Calculated properties

We ran PBE0 on Tl4Nb2S11 (space group P-1) and found that its a is 8.197 Å, its lattice parameter b is 9.194 Å, its unit-cell parameter c is 13.342 Å, its unit-cell parameter α is 72.11 °, its lattice parameter β is 88.76 ° and its γ is 84.45 °.
As measured, In4Te3 (Pnnm) has a = 12.749 Å (single crystal, single-crystal X-ray diffraction, on the paper's own axes). When In4Te3 (space group Pnnm) is calculated with vdW-DF-cx, the a is 12.744 Å, the lattice parameter b is 15.411 Å and the unit-cell parameter c is 4.484 Å.
As measured, Be2C (Fm-3m) has a = 4.34 Å (CaF2 type). When antifluorite Be2C is calculated with MS2, the a is 4.307 Å.
In experiments on ZrCo (Pm-3m), a = 3.194 Å (diffraction). When B2 ZrCo (space group #221) is calculated with revPBE, the a is 3.216 Å.